We ran optB88-vdW on B2 TiNi [Pm-3m] and found that its stiffness matrix element C33 is 180 GPa, its stiffness matrix element C44 is 43.5 GPa and its stiffness matrix element C66 is 43.5 GPa. Experimentally, it has a C44 of 40 GPa (B2).

When α-Ta5Si3 is calculated with PBE0, the mean atomic volume is 15.7 Å³ per atom. When it is measured, the volume is 15.76 Å³/atom (diffraction).

We ran rev-vdW-DF2 on C14 TaMn2 and found that its mean atomic volume is 12.9 Å³ per atom. When it is measured, the volume is 13.26 Å³/atom (diffraction).

We ran PBEsol on LuIr2 [Fd-3m] and found that its mean atomic volume is 17.1 Å³ per atom. In the lab, LuIr2 (Fd-3m) shows a volume of 17.30 Å³/atom (diffraction).

We ran revPBE on LiCrGe2O6 pyroxene and found that its bulk modulus B0 is 89 GPa.

We ran r2SCAN0 on NaAsS2 [P21/c] and found that its computed Eg is 2.89 eV. When it is measured, the band gap is 2.23 eV.

When orthorhombic LiGaSe2 (at the r2SCAN geometry) is calculated with G0W0 from HSE06, the computed Eg is 3.96 eV. In the lab, it shows a band gap of 3.66 eV (at 80 K, from the optical absorption edge, on a single crystal).

When YIG (Y3Fe5O12) (r2SCAN+U relaxed structure) is calculated with r2SCAN0, the computed Eg is 4.57 eV. As measured, it has a band gap of 2.8 eV.

When gamma-Si3N4 [Fd-3m] is calculated with RPBE, the lattice constant a is 7.829 Å. In the lab, Si3N4 (Fd-3m) shows a = 7.738 Å (γ, spinel).

We ran r2SCAN+D3 on α-Ti [P63/mmc] and found that its orientation-averaged shear modulus G is 54.5 GPa, its aggregate Young's modulus is 142 GPa, its Poisson's ratio of a randomly oriented polycrystal is 0.305, its stiffness matrix element C11 is 196 GPa, its stiffness matrix element C12 is 90.8 GPa and its stiffness matrix element C13 is 79.1 GPa. Experimentally, it has a shear modulus of 43 GPa (α hcp), a Young's modulus of 103 GPa (298 K, wire), a Poisson's ratio of 0.32 (polycrystal, 295 K), a C11 of 162 GPa (hcp, single crystal), a C12 of 92 GPa (hcp alpha, single crystal, ultrasonic) and a C13 of 69 GPa (hcp alpha, single crystal, ultrasonic).

We ran AM05 on scheelite LiLuF4 and found that its orientation-averaged shear modulus G is 34.4 GPa, its aggregate Young's modulus is 90.9 GPa, its Poisson's ratio of a randomly oriented polycrystal is 0.320, its stiffness matrix element C11 is 128 GPa, its stiffness matrix element C12 is 52.0 GPa and its stiffness matrix element C13 is 60.7 GPa.

We ran vdW-DF2 on rock-salt TmAs [Fm-3m] and found that its mean atomic volume is 25.4 Å³ per atom. When it is measured, the volume is 23.28 Å³/atom (diffraction).

When Pd3Pb [Pm-3m] is calculated with HSE06+D3, the formation energy from the elements is -0.51 eV per atom. Experiment gives it a formation enthalpy of -118 kJ/mol (give or take 0.032, by direct synthesis calorimetry).

We ran r2SCAN+D4 on corundum-type Mg4Ta2O9 [P-3c1] and found that its lattice constant a is 5.145 Å and its lattice constant c is 13.996 Å. Experiment gives it a = 5.17, c = 14.143 Å (Nb2Mn4O9 type).

When chalcopyrite CdGeP2 [I-42d] is calculated with B3LYP, the mean atomic volume is 23.5 Å³ per atom. As measured, it has a volume of 22.15 Å³/atom (diffraction).

When fluorite-type SrCl2 is calculated with r2SCAN+rVV10, at 300 K with vibrations, the mean atomic volume is 28.6 Å³ per atom. When it is measured, the volume is 28.23 Å³/atom (diffraction).

When Ba2HgS5 [Pnma] is calculated with optB86b-vdW, the lattice constant a is 12.173 Å, the b is 8.591 Å and the lattice constant c is 8.324 Å. When Ba2HgS5 (Pnma) is measured, a = 12.19, b = 8.677, c = 8.371 Å (293 K, diffraction, on the paper's own axes).

When Cd4As2Br3 [Pa-3] is calculated with r2SCAN-L, the mean atomic volume is 29.2 Å³ per atom. Experimentally, it has a volume of 27.95 Å³/atom (150 K, diffraction).

We ran AM05 on rutile NiF2 (remark: in its own antiferromagnetic order) and found that its net magnetization is 0.00 Bohr magnetons per atom.

When green phase BaEr2CuO5 is calculated with r2SCAN0 (remark: 4f levels left out), the computed Eg is 5.27 eV.

We ran rev-vdW-DF2 on Tl2TeBr6 [P4/mnc] and found that its lattice constant a is 7.307 Å and its lattice constant c is 11.090 Å. When it is measured, a = 7.468 Å (X-ray powder diffraction).

We ran optB88-vdW on monazite-type CePO4 and found that its formation energy from the elements is -3.14 eV per atom. When it is measured, the formation enthalpy is -1964 kJ/mol (powder, 298 K, oxide melt solution calorimetry).

When magnesite (MgCO3) is calculated with LAK, the formation energy from the elements is -2.24 eV per atom. When it is measured, the formation enthalpy is -1096 kJ/mol (trigonal).

We ran HSEsol on C-type Gd2O3 and found that its computed Eg is 5.09 eV. Experiment gives it a band gap of 5.3 eV (approximate).